With HSE12s, we obtain for the point defect Na_{Ti} in Ruddlesden-Popper Sr2TiO4 (I4/mmm) (sublattice concentration 1/5) a theoretical largest eigenvalue gap in the neighborhood of the Fermi level of 2.447 eV, a theoretical energy separation between the highest filled and lowest empty states of 0.000 eV, a net spin magnetic moment per cell of 3 μ_B and a largest local magnetic moment (spin contribution) of 0.889 μ_B. Experiment gives Sr2TiO4 (I4/mmm) an optical gap of 3.46 eV (from a Tauc plot for an indirect gap, at an unstated temperature, by diffuse reflectance, on a powder).
Calculations on the point defect Y_{In} in cadmium indium oxide CdIn2O4 (I41/amd) (sublattice concentration 1/8) with r²SCANh yield a theoretical largest eigenvalue gap in the neighborhood of the Fermi level of 2.534 eV and a theoretical energy separation between the highest filled and lowest empty states of 2.534 eV.
Calculations on the neutral point defect B_{Al} in GaAlBN3 (Cc) (supercell of 36 atoms) with GGA-PBEsol yield a theoretical largest eigenvalue gap in the neighborhood of the Fermi level of 3.616 eV and a theoretical energy separation between the highest filled and lowest empty states of 3.616 eV.
With M06-HF, we obtain for Ga3Al2BAs6 (P3m1) a theoretical largest eigenvalue gap in the neighborhood of the Fermi level of 5.228 eV and a theoretical energy separation between the highest filled and lowest empty states of 5.228 eV.
With HSE, we obtain for the neutral point defect V_{S} (site 4 of 5) in Cd8S5Te3 (Cm) (supercell of 32 atoms) a theoretical largest eigenvalue gap in the neighborhood of the Fermi level of 1.156 eV and a theoretical energy separation between the highest filled and lowest empty states of 1.156 eV.
With HISS, we obtain for the point defect Al_{N} in AgBC4N4 (P-43m) (sublattice concentration 1/16) a theoretical largest eigenvalue gap in the neighborhood of the Fermi level of 3.262 eV, a theoretical energy separation between the highest filled and lowest empty states of 3.262 eV, a net spin magnetic moment per cell of 2 μ_B and a largest local magnetic moment (spin contribution) of 0.790 μ_B.
Calculations on the point defect Tl_{Cs} in CsHIF7 (P-1) (sublattice concentration 1/4) with HSE yield a theoretical largest eigenvalue gap in the neighborhood of the Fermi level of 6.441 eV and a theoretical energy separation between the highest filled and lowest empty states of 6.441 eV.
With HSE, we obtain for the point defect N_{O} (4-fold site) in zirconium titanium oxide Zr3TiO8 (P-43m) (x_N = 6.25%) a theoretical largest eigenvalue gap in the neighborhood of the Fermi level of 3.748 eV, a theoretical energy separation between the highest filled and lowest empty states of 0.000 eV, a net spin magnetic moment per cell of 1 μ_B and a largest local magnetic moment (spin contribution) of 0.552 μ_B.